First-principles data

| compound | symmetry | system | measured | method | remark | result |
|---|---|---|---|---|---|---|
| YPd3N2I2 | Cc, monoclinic | -1.5% (001) biaxial strain | - | DFT-PBE | - | theoretical band gap E_g 0.00 eV |
| As3Sb | Pm | at 2 GPa | - | PBE+D3(BJ) | - | theoretical band gap E_g 0.00 eV |
| cubic perovskite CaZrO3 | - | initial space group: Pm-3m | volume 12.99 Å³/atom (diffraction) | rigid-ion Morse (force field) | - | volume 14.0 Å³/atom |
| ordered W0.125Mo0.875N | P-6m2, hexagonal | -3% axial strain in the [1-100] direction | - | DFT-PBE | doubtful: the average over energy may be far from the value at the Fermi level itself, and can even change the other way | electronic DOS in a window of about ±0.4 eV centered on the Fermi energy 0.386 states/eV per atom |
| Sn3N4 | I-43d, cubic | - | Sn3N4 (γ, spinel, Fd-3m): shear modulus 64 GPa (nanoindentation) | DFT-PBE | - | G_H 35.49 GPa; Hill-averaged Young's modulus 91.02 GPa; C11 90.07 GPa; C12 59.56 GPa; C44 61.75 GPa |
| FeNiPBr | P3m1, trigonal | - | - | DFT-PBEsol | - | net magnetic moment μ 0.06 μB per atom |
| Au2Ag | P6_3/mmc, hexagonal | - | - | DFT-r2SCAN | - | volume 17.8 Å³/atom |
| Ta3CN2 | Amm2, orthorhombic | -1.5% (001) biaxial strain | - | DFT-PBE | - | cell parameter a 2.891 Å; cell length b 9.094 Å; lattice parameter c 5.280 Å; crystal density 13.94 g cm⁻³; ⟨d_NN⟩ 2.092 Å; shortest center-to-vertex distance in the Ta coordination polyhedron 2.041 Å |